Compound & Space group & System & Functional & Remark & Result & experiment \\
\hline
WMo7 & Fm-3m & - & rVV10 & - & mean atomic volume 16.4 Å3/atom & - \\
FeRh3Al2 & P4/mmm & -1.6% biaxial strain in the (001) plane & PBEsol & - & mean atomic volume 12.9 Å3/atom & - \\
zircon-type HfSiO4 & - & -1% [001] uniaxial strain & HSE06 & doubtful: the k-points may have missed a band edge, or a crossing of bands & calculated minimum direct band gap 7.664 eV & - \\
NiAlSn & #216 & - & HSE06 & - & calculated Eg 0.00 eV & - \\
Ga4SnSb2Te & #8 & - & r2SCAN & - & mean atomic volume 29.6 Å3/atom & - \\
Mg2SnO4 & #12 & - & LDA & - & mean atomic volume 11.2 Å3/atom & - \\
CdPb4Se5 & I4/mmm & - & PBEsol & - & calculated minimum direct band gap 0.430 eV & - \\
BaCrF6 & #166 & spins antiparallel between neighbouring (10-11) planes & PBEsol & - & mean atomic volume 13.6 Å3/atom & BaCrF6 (R-3m): volume 13.83 Å³/atom (diffraction) \\